DFT results

- Fe$_2$IrPt (#139): r2SCAN meta-GGA largest atom-resolved magnetic moment 3.29 Bohr magnetons, spontaneous magnetization 0.00 T, abs(P(E$_F$)) 0.0 %, energy change from FM to the most stable non-FM ordering -141 meV per magnetic atom [expt.: FePt0.5Ir0.5 (alloy): ordered moment 3 μB (powder, for Fe, neutron diffraction)]
- Ti5Rh4Cd7 (P4/mmm): r2SCAN meta-GGA (remark: the magnetic order is undecided) largest atom-resolved magnetic moment 0.80 Bohr magnetons, spontaneous magnetization 0.00 T, abs(P(E$_F$)) 0.0 %, energy change from FM to the most stable non-FM ordering -1 meV per magnetic atom
- GaCrS$_2$ (#8): r²SCAN+rVV10 largest atom-resolved magnetic moment 2.68 Bohr magnetons, spontaneous magnetization 0.00 T, energy change from FM to the most stable non-FM ordering -37.3 meV per magnetic atom
- BaNiH$_3$ (#221): r2SCAN meta-GGA largest atom-resolved magnetic moment 0.49 Bohr magnetons, spontaneous magnetization 0.00 T, abs(P(E$_F$)) 0.0 %, energy change from FM to the most stable non-FM ordering -20 meV per magnetic atom
- VFeCo (#107): r2SCAN meta-GGA largest atom-resolved magnetic moment 2.67 Bohr magnetons, spontaneous magnetization 0.94 T, abs(P(E$_F$)) 47 %
- Hf$_3$Ir (#121): r2SCAN meta-GGA (remark: the magnetic order is undecided) largest atom-resolved magnetic moment 0.09 Bohr magnetons, spontaneous magnetization 0.03 T, abs(P(E$_F$)) 6 %, energy change from FM to the most stable non-FM ordering 3 meV per magnetic atom
- Th$_2$RuC$_2$ (#139): r2SCAN meta-GGA largest atom-resolved magnetic moment 0.83 Bohr magnetons, spontaneous magnetization 0.00 T, abs(P(E$_F$)) 0.0 %, energy change from FM to the most stable non-FM ordering -16 meV per magnetic atom
- MoS$_3$ (#2): r²SCAN+rVV10 largest atom-resolved magnetic moment 0.76 Bohr magnetons, spontaneous magnetization 0.00 T, energy change from FM to the most stable non-FM ordering -202 meV per magnetic atom
- Heusler Co$_2$MnGa: r2SCAN meta-GGA largest atom-resolved magnetic moment 2.95 Bohr magnetons, spontaneous magnetization 1.12 T, abs(P(E$_F$)) 20 %, energy change from FM to the most stable non-FM ordering 26 meV per magnetic atom [expt.: ordered moment 3 μB (L21, for Mn), saturation moment per atom 1.012 μB (L21 full Heusler (Cu2MnAl type), magnetometry)]
- NaMoF$_6$ (#12): r²SCAN+U (remark: the magnetic order is undecided) largest atom-resolved magnetic moment 0.53 Bohr magnetons, spontaneous magnetization 0.09 T, energy change from FM to the most stable non-FM ordering 0.0 meV per magnetic atom
- InCrO$_3$ (#148): r²SCAN+U+rVV10 (remark: the magnetic order is undecided) largest atom-resolved magnetic moment 2.46 Bohr magnetons, spontaneous magnetization 0.63 T, energy change from FM to the most stable non-FM ordering 0.0 meV per magnetic atom [expt.: InCrO3 (Pnma): ordered moment 2.5 μB (for Cr, 1.5 K, neutron powder diffraction)]
- RuBe$_3$ (#139): r2SCAN meta-GGA largest atom-resolved magnetic moment 0.53 Bohr magnetons, spontaneous magnetization 0.00 T, abs(P(E$_F$)) 0.0 %, energy change from FM to the most stable non-FM ordering -5 meV per magnetic atom
- ZrCd (#51): r2SCAN meta-GGA largest atom-resolved magnetic moment 0.52 Bohr magnetons, spontaneous magnetization 0.00 T, abs(P(E$_F$)) 0.0 %, energy change from FM to the most stable non-FM ordering -28.5 meV per magnetic atom
- Cu$_2$NiMnO$_6$ (#146): r²SCAN+U largest atom-resolved magnetic moment 2.54 Bohr magnetons, spontaneous magnetization 0.12 T, energy change from FM to the most stable non-FM ordering -24.9 meV per magnetic atom
- KNbO$_2$F (#123): r²SCAN+rVV10 largest atom-resolved magnetic moment 0.47 Bohr magnetons, spontaneous magnetization 0.00 T, abs(P(E$_F$)) 0.0 %, energy change from FM to the most stable non-FM ordering -31 meV per magnetic atom
- HgNiBr$_4$ (#166): r²SCAN+rVV10 (remark: the magnetic order is undecided) largest atom-resolved magnetic moment 1.55 Bohr magnetons, spontaneous magnetization 0.15 T, energy change from FM to the most stable non-FM ordering 0.0 meV per magnetic atom
- L10 NiPd (#123): r2SCAN meta-GGA largest atom-resolved magnetic moment 0.96 Bohr magnetons, spontaneous magnetization 0.55 T, abs(P(E$_F$)) 80 %, energy change from FM to the most stable non-FM ordering 59 meV per magnetic atom
- BiTcO$_4$ (#63): r2SCAN meta-GGA largest atom-resolved magnetic moment 0.57 Bohr magnetons, spontaneous magnetization 0.00 T, abs(P(E$_F$)) 0.0 %, energy change from FM to the most stable non-FM ordering -25.1 meV per magnetic atom
- RbBa$_3$S$_4$ (#221): r2SCAN meta-GGA largest atom-resolved magnetic moment 0.29 Bohr magnetons, spontaneous magnetization 0.04 T, abs(P(E$_F$)) 98 %, energy change from FM to the most stable non-FM ordering 7 meV per magnetic atom
- LaBiTe2 (R-3m): r²SCAN+rVV10 largest atom-resolved magnetic moment 0.97 Bohr magnetons, spontaneous magnetization 0.16 T, abs(P(E$_F$)) 100 %, energy change from FM to the most stable non-FM ordering 6.5 meV per magnetic atom
- AgFeSe$_2$ (#115): r²SCAN+rVV10 largest atom-resolved magnetic moment 3.45 Bohr magnetons, spontaneous magnetization 0.00 T, energy change from FM to the most stable non-FM ordering -391 meV per magnetic atom
- RhIrO$_4$ (#65): r2SCAN meta-GGA (remark: the magnetic order is undecided) largest atom-resolved magnetic moment 0.16 Bohr magnetons, spontaneous magnetization 0.08 T, abs(P(E$_F$)) 27 %, energy change from FM to the most stable non-FM ordering 3.1 meV per magnetic atom
- LiNbO3-type FeScO3 (R3c): r²SCAN+U largest atom-resolved magnetic moment 3.91 Bohr magnetons, spontaneous magnetization 0.00 T, energy change from FM to the most stable non-FM ordering -165 meV per magnetic atom [expt.: ordered moment 3.71 μB (for Fe, 5 K, neutron powder diffraction)]
- LiMgTcSi (#129): r2SCAN meta-GGA (remark: the magnetic order is undecided) largest atom-resolved magnetic moment 0.46 Bohr magnetons, spontaneous magnetization 0.00 T, abs(P(E$_F$)) 0.0 %, energy change from FM to the most stable non-FM ordering -4.6 meV per magnetic atom